First-principles data

As measured, YMg (Pm-3m) has a shear modulus of 26.8 GPa (Voigt average from measured stiffnesses), a C11 of 53.3 GPa, a C12 of 36.4 GPa and a C44 of 39 GPa. PET-OMAD-S (machine-learned potential) predicts that B2 YMg (space group Pm-3m) has a GH of 21.43 GPa, a VRH-averaged elastic modulus E of 54.71 GPa, a C11 of 51.55 GPa, a C12 of 35.35 GPa, a C44 of 40.14 GPa and a ν (Hill average) of 0.276.

PBEsol predicts that LaRh₃B (lanthanum rhodium boride) (space group Pm-3m, #221) (remark: without LO-TO splitting) has a highest optical phonon frequency at Γ of 494 cm-1.

rigid-ion Morse (force field) gives rutile SnO2 (space group P42/mnm) (-3% biaxial strain in the (001) plane, other dimensions held) a lowest Γ-point phonon frequency excluding acoustic modes (imaginary reported as negative) of 119.9 cm-1.

LDA predicts that zincblende ZnSe (space group F-43m, #216) (+2% biaxial strain in the (110) plane) has an E_strained − E_unstrained of 6.520 meV atom⁻¹ and a mean in-plane stress σ∥ (positive = tensile) of 2.327 GPa.

Experiment gives unstrained ZnS (F-43m) a highest zone-centre phonon of 277 cm⁻¹ (Raman scattering at room temperature). PBEsol predicts that sphalerite (ZnS) (-2.4% uniaxial strain along [111]) (remark: without LO-TO splitting) has a highest optical phonon frequency at Γ of 290 cm-1.

PBE predicts that Sr₂ZnN₂ (strontium zinc nitride) (space group I4/mmm, #139) (remark: doubtful) has a mh* (harmonic average over directions) of 0.776 m_0.

Measurements on BN (hexagonal (h-BN), P63/mmc) find a smallest direct gap of 6.4 eV (film, 300 K, photocurrent spectroscopy). PBEsol predicts that c-BN has a calculated direct gap Eg,dir of 8.800 eV.

PBEsol predicts that ZrPtGe (zirconium platinum germanide) (space group F-43m, #216) (at 3 GPa) has a lowest Γ-point phonon frequency excluding acoustic modes (imaginary reported as negative) of 184.2 cm-1, a mean phonon thermal conductivity κph at a temperature of 300 K of 17.44 W/m-K and an isotopically pure lattice thermal conductivity κ_pure at 300 K, averaged over x, y and z of 18.17 W/m-K.

PBEsol gives the Li-Mg-Ag compound Li₂MgAg₃ (space group P-3m1, #164) a polycrystalline longitudinal elastic wave velocity vl of 3.587 km/s, a speed of sound (shear waves, polycrystal) of 1.670 km/s and a θD from the mean sound velocity of 222.0 K.

PBEsol gives WMo3 (space group P4/mmm) a ρph(300 K) in the ab plane of 6.031 micro-ohm cm, a ρph(300 K) along c of 6.484 micro-ohm cm, a λ of 0.383 and an electronic mean free path at T = 300 K of 12.39 nm.

When unstrained KO3Cl (P21/m) is measured, the band gap is 8.0 eV (reflection and photoemission yield spectra). PBE gives high-pressure rhombohedral KO₃Cl (on the lattice of KO3Br) a calculated energy gap of 5.2 eV.

PBE gives LiAgCl₂ (lithium silver chloride) (space group P4/mmm, #123) a CBM effective mass of 0.31 m_0.